First-principles data

| formula | space group | case | lab value | theory | remark | cell volume per atom [Å³ per atom] |
|---|---|---|---|---|---|---|
| PbGe3 | #156 | - | - | PET-OMat-S (machine-learned potential) | - | 28.6 |
| ScNbO4 | #115 | - | - | DFT (PBE) | - | 10.8 |
| chalcopyrite CuGaS2 | #122 | - | volume 18.72 Å³/atom (diffraction) | DFT (PBE) | - | 19.1 |
| CaNiVO4 | Pmmn | - | - | PBE+U | - | 12.2 |
| VHfTaSe6 | #156 | +3% isotropic strain within the (0001) plane | - | PBE+D3(BJ) | - | 22.3 |
| K4SrSe2I2 | P4/mmm | - | - | PET-OMat-S (machine-learned potential) | - | 47.9 |
| dhcp Al | #194 | at 6 GPa | Al (Fm-3m) at ambient pressure: volume 16.41 Å³/atom (diffraction) | DFT (PBEsol) | - | 15.3 |
| cubic CsPbF3 | - | - | volume 21.77 Å³/atom (diffraction) | WC | - | 22.5 |
| Ga7AlP8 | P3m1 | - | - | DFT (PBEsol) | - | 20.1 |
| pyrophanite (MnTiO3) | #148 | - | volume 10.89 Å³/atom (diffraction) | PET-OMat-S (machine-learned potential) | - | 11.3 |
| anatase (TiO2) | - | - | volume 11.17 Å³/atom (diffraction) | DFT (PBE) | - | 11.7 |
| Ti8CN3 | #10 | at 3 GPa | - | DFT (PBEsol) | - | 12.1 |
| TiGe | F-43m | - | - | PET-OMat-S (machine-learned potential) | - | 25.0 |
| CrNbCN | #123 | - | - | MACE-MPA-0 (machine-learned potential) | not the ground state | 10.0 |
| In3PAs2 | #21 | - | - | PET-MAD-S 1.6 (machine-learned potential) | - | 27.5 |
| CsLaAl2Ge2 | #25 | - | - | DFT (PBEsol) | - | 26.9 |
| CsI | Fm-3m | - | CsI (Pm-3m): volume 47.62 Å³/atom (diffraction) | MACE-MPA-0 (machine-learned potential) | - | 58.1 |
| Pb2ZrRuO6 | #123 | - | - | DFT (PBE) | - | 13.7 |
| MgZn2O3 | #186 | - | - | BLYP | - | 12.7 |
| WMoS3Te | P3m1 | +3% biaxial strain in the (0001) plane | - | PET-OMAD-S+D3(BJ) (machine-learned potential) | - | 18.6 |
| SiGe | R-3m | -1% biaxial strain in the (11-20) plane | - | MACE-MPA-0 (machine-learned potential) | - | 21.5 |
| 10H-SiC | P3m1 | +2% uniaxial strain along [0001] | unstrained SiC (P3m1): volume 10.34 Å³/atom (diffraction) | SevenNet-0 (machine-learned potential) | - | 10.6 |
| Cd5S2SeTe2 | R3m | -2% biaxial strain in the (0001) plane | - | Stillinger-Weber (force field) | - | 28.0 |
| chalcopyrite CuAlTe2 | - | - | - | DFT (PBE) | - | 28.1 |
| 4H-SnS2 | - | - | - | PBE+D3 | - | 23.3 |
| SrTaNb2O6 | #38 | - | - | DFT-LDA | - | 12.3 |
| Pb2CdSe3 | #164 | - | - | r2SCAN meta-GGA | - | 27.2 |
| PdPb2 | #140 | - | volume 22.95 Å³/atom (diffraction) | MACE-MPA-0 (machine-learned potential) | - | 24.3 |
| LiBiO2 | P4mm | - | LiBiO2 (Ibam): volume 14.51 Å³/atom (diffraction) | PBE+D3(BJ) | - | 13.8 |
| SnSi3C2Ge2 | P3m1 | - | - | DFT (PBE) | - | 17.4 |
| Cd3Zn3STe5 | P3m1 | - | - | r2SCAN meta-GGA | - | 30.2 |
| Sb2WO6 | Aea2 | -1% biaxial strain in the (001) plane | unstrained Sb2WO6 (P-1): volume 14.04 Å³/atom (295 K, diffraction) | DFT-LDA | - | 12.9 |